* ZrHfSSe3 [#6]: PBE+D3(BJ) lattice constant a 6.002 Å, lattice constant b 3.704 Å, lattice constant c 6.398 Å, density 6.289 g/cm³, mean distance to the nearest neighbour 2.603 Å, β of the conventional cell 90.27 °
* body-centered cubic barium, substitutional cesium (CsBa), site fraction 1/32: DFT-PBEsol density of states within about 0.4 eV of the Fermi level 1.414 states/eV per atom
* VAlC2 [#160], lead replacing aluminum (Pb(Al)), site fraction 1/7: DFT (LDA) (remark: doubtful: it includes the strain energy of another functional's geometry) substitution energy 3.13 eV
* Al3InO6 [#146], nitrogen replacing oxygen (NO) (3-fold site), N doping level: 16.7%: PBE+D3 net spin moment of the cell 1 μB, largest spin moment on one atom 0.277 μB
* Hf2SSe2Te [P3m1], neutral S-on-Hf antisite (next to 3 Se and 3 Te), 24-atom cell, from the pure elements: r²SCAN+rVV10 (remark: doubtful: it includes the strain energy of another functional's geometry) defect formation energy 4.51 eV
* iron carbide [#62]: DFT-PBEsol lattice constant a 4.934 Å, lattice constant b 6.681 Å, lattice constant c 4.369 Å [experiment: a = 5.085, b = 6.736, c = 4.514 Å (4 K, diffraction, on the paper's own axes)]
* Zn3F2Br4 [#139]: DFT (LDA) volume 23.0 Å³ per atom
* HfSSe [#12]: PET-OMat-S+D3(BJ) (machine-learned potential) energy of formation -1.52 eV per atom
* SnGeSeS3 [#6]: optB88-vdW energy of formation -0.38 eV per atom
* NbHfC2, (11-20)-oriented slab, parent-cubic {110} orientation, with a thickness of about 8 Å: DFT-PBEsol density of states within about 0.2 eV of the Fermi level 0.285 states/eV per atom
* (010)-oriented strontium magnesium fluoride surface [#36], 7.4-Å-thick slab: SevenNet-l3i5 (machine-learned potential) surface energy 0.37 J/m²
* Al2Ge2O7 [C2/c], (001) surface, 4.6 Å film: DFT-PBEsol surface energy 1.44 J/m²